Calculated properties

Compound & Space group & Case & experimental value & Theory & Remark & Result \\
\hline
SnSrRb$_{2}$IBr$_{5}$ & Pmmm & - & - & DFT-PBEsol & - & heat of formation -1.6 eV per atom \\
TiS$_{2}$ (titanium(IV) sulfide) & - & 2D slab, cell parameters taken from TiSe$_{2}$ & - & DFT-HSE06 & - & calculated smallest direct gap 1.347 eV \\
Ti$_{4}$Zr$_{3}$N$_{7}$ & R3m & +3% uniaxial strain parallel to [0001] & - & DFT-PBE & - & mean ε$_{trans}$ -0.827 % \\
Ti$_{2}$ZrNbSi$_{8}$ & Amm2 & - & - & DFT-r2SCAN & - & mean atomic volume 15 Å3/atom \\
AlGaCo & F-43m & - & - & DFT-PBE & without LO-TO splitting & highest phonon wavenumber at q = 0 (without LO–TO splitting) 281 cm⁻¹ \\
A15 GaNb$_{3}$ & Pm-3n & - & volume 17.21 Å³/atom (diffraction) & DFT-PBEsol & - & mean atomic volume 17 Å3/atom \\
IrMgBa$_{2}$O$_{6}$ & Fm-3m & pressurized to 20 GPa & - & SCAN & not the ground state & D(E) averaged from about 0.2 eV below to about 0.2 eV above E$_{F}$ 0.757 states/eV per atom; maximum local spin moment 0.000 Bohr magnetons \\
Hf$_{2}$SrCaO$_{6}$ & P4/mmm & pressurized to 12 GPa & - & DFT-HSE06 & - & calculated electronic band gap 5.5 eV \\
Ga$_{2}$InP$_{2}$As & Imm2 & - & - & revPBE & - & mean atomic volume 25 Å3/atom \\
zinc blende boron monophosphide & - & - & highest zone-centre phonon 794 cm⁻¹ (zinc blende, 300 K, Raman scattering) & GFN1-xTB (tight binding) & without LO-TO splitting & highest phonon wavenumber at q = 0 (without LO–TO splitting) 783 cm⁻¹ \\
ZnHgPI & Pmm2 & -2% isotropic strain within the (001) plane & - & DFT-PBEsol & doubtful & harmonic mean of the directional hole effective masses 0.336 m0 \\
Sb4Se3Te3 & Pmn21 & -0.5% biaxial strain in the (010) plane & - & PBE+D3(BJ) & - & harmonic mean of the directional hole effective masses 0.872 m0; energy relative to the unstrained structure 0.358 meV/atom; ⟨σ$_{∥}$⟩ (tension positive) -0.378 GPa \\
wurtzite AlN & P63mc & - & bulk modulus 210 GPa (wurtzite, derived from measured elastic constants) & DFT (LDA) & - & incompressibility 208 GPa \\
Fe2Ni3Zn & P4/mmm & - & - & DFT-PBEsol & - & mean atomic volume 11 Å3/atom \\
ZrGeO$_{4}$ (zirconium orthogermanate) & P2$_{1}$/m & - & - & DFT-PBEsol & - & calculated electronic band gap 3.7 eV \\
MgSiO$_{3}$ (magnesium metasilicate) & Cm & - & MgSiO3 (enstatite, Pbca): band gap 8.8 eV (300 K, normal-incidence specular reflectance) & HSE06@PBE & - & calculated electronic band gap 3.6 eV \\